First-principles data

We ran LDA on a two-dimensional (2D) nanosheet of V3S2Se4 and found that its computed electronic band gap is 0.00 eV.
When GeSi2O6 in C2, monoclinic is calculated with HSE06@PBE, the computed electronic band gap is 6.69 eV.
We ran HSE06@PBE on HfSiC2 in R3m, rhombohedral (biaxial ε∥ = +1%, (0001) plane) and found that its computed electronic band gap is 2.09 eV.
When HfZrGe2O8 in Pmm2, orthorhombic is calculated with GGA-PBEsol, the computed electronic band gap is 1.08 eV.
When the barium strontium telluride Ba3SrTe4 in Pm-3m, cubic (+1% [110] uniaxial strain) is calculated with HSE06@PBE, the computed electronic band gap is 2.16 eV.
As measured, Si0.5Ge0.5 (alloy, amorphous) has an optical gap of 1.45 eV (film, hydrogenated a-Si,Ge:H, about 50 at.% Ge, glow discharge, Tauc plot). When 2H-SiGe (biaxial ε∥ = -1.6%, (0001) plane) is calculated with GW (G0W0@PBE), the computed electronic band gap is 0.82 eV.
We ran HSE06@PBE on Al4AsPSb2 in Pm, monoclinic (P = 4.5 GPa) and found that its computed electronic band gap is 1.12 eV.
We ran GGA-PBE on Cd3ZnS3Se in P3m1, trigonal and found that its computed electronic band gap is 0.67 eV.
We ran HSE06@PBE on Ga5AlP5As in Cm, monoclinic (biaxial ε∥ = +0.5%, (001) plane) and found that its computed electronic band gap is 1.17 eV.
Experiment gives CdI2 (P-3m1) a band gap of 3.48 eV (an indirect gap, at 77 K, by optical absorption, on a single crystal). When 2H-CdI2 in P-3m1, trigonal is calculated with r2SCAN+D4, the computed electronic band gap is 2.73 eV.
We ran LDA on Ga3AlP3Sb in Pmm2, orthorhombic and found that its computed electronic band gap is 0.67 eV.
When intermetallic Co5Pd in R32, rhombohedral is calculated with BLYP, the computed electronic band gap is 0.00 eV.
As measured, InTe (P63/mmc) has a band gap of 2.1 eV (film, 1 layer, scanning tunnelling spectroscopy). We ran HSE on InTe in P63/mmc and found that its computed electronic band gap is 0.71 eV.
When CsKAgInCl6 in I-4m2, tetragonal is calculated with HSE06@PBE, the computed electronic band gap is 2.23 eV.
In the lab, Mn3Ga (I4/mmm) shows a band gap of 0 eV (tetragonal DO22, a metal, no gap). We ran rSCAN on tetragonal Mn3Ga and found that its computed electronic band gap is 0.00 eV.
We ran GGA-PBEsol on breathing pyrochlore CuInCr4S8 and found that its computed electronic band gap is 0.00 eV.